Calculated properties

As2S3 (C2/m), Se substituting for As (6-fold site), 1 in 12; r²SCAN+D3(BJ)-ATM; calculated widest gap near the Fermi level 0.725 eV; calculated gap between filled and empty levels 0.000 eV [measured: undoped As2S3 (monoclinic, P21/c): band gap 2.5 eV]
In2AlGaP3As (Amm2), neutral P vacancy (next to 1 Al, 1 Ga and 2 In), 32-atom cell; r²SCAN; calculated widest gap near the Fermi level 0.585 eV; calculated gap between filled and empty levels 0.000 eV
MgZn3O4 (P3m1); WC; calculated widest gap near the Fermi level 1.115 eV; calculated gap between filled and empty levels 1.115 eV [measured: Mg0.25Zn0.75O (alloy, wurtzite, P63mc): band gap 3.8 eV (film, 300 K, optical absorption)]
monoclinic ordered Zr<sub>0.25</sub>Ti<sub>0.75</sub>O<sub>2</sub> (No. 3); DFT-LDA; calculated widest gap near the Fermi level 2.651 eV; calculated gap between filled and empty levels 2.651 eV
Zr2HfSiO8 (Cmmm); vdW-DF-C09; calculated widest gap near the Fermi level 2.305 eV; calculated gap between filled and empty levels 2.305 eV
AlIn3N4 (P-43m), neutral Al-on-In antisite, 32-atom cell; HSEsol; calculated widest gap near the Fermi level 1.558 eV; calculated gap between filled and empty levels 1.558 eV
tetragonal SnS<sub>2</sub> (No. 141), In-on-Sn substitution, 1 in 8; PW91; calculated widest gap near the Fermi level 0.956 eV; calculated gap between filled and empty levels 0.000 eV [measured: undoped SnS2 (CdI2 type, P-3m1): band gap 2.22 eV (single crystal, 300 K, indirect, allowed transitions, optical absorption)]
trigonal Ga<sub>3</sub>PAs<sub>2</sub> (No. 156); HSE; calculated widest gap near the Fermi level 1.827 eV; calculated gap between filled and empty levels 1.827 eV
MoWS4 (P-6m2); GGA-PBE; calculated widest gap near the Fermi level 0.826 eV; calculated gap between filled and empty levels 0.826 eV [measured: MoWS4 (alloy, P63/mmc): band gap 1.4 eV (photoluminescence at ambient conditions)]
chalcopyrite CuGaSe<sub>2</sub> (No. 122), neutral Cu vacancy defect, 32-atom cell; GGA-PBEsol; calculated widest gap near the Fermi level 0.659 eV; calculated gap between filled and empty levels 0.000 eV [measured: undoped CuGaSe2 (I-42d): band gap 1.68 eV (bulk)]
cinnabar CdTe (No. 152), Mn-on-Cd substitution, 16.7% Mn; PBE0 (remark: doubtful: the step to a band edge, which was taken from another method's bands, may not hold here); calculated widest gap near the Fermi level 1.551 eV; calculated gap between filled and empty levels 1.551 eV [measured: undoped CdTe (zinc blende, F-43m): band gap 1.5 eV]
rhombohedral InAlPAs (No. 160), neutral O in an interstitial position, 28-atom cell; HSE06@PBE; calculated widest gap near the Fermi level 1.382 eV; calculated gap between filled and empty levels 1.382 eV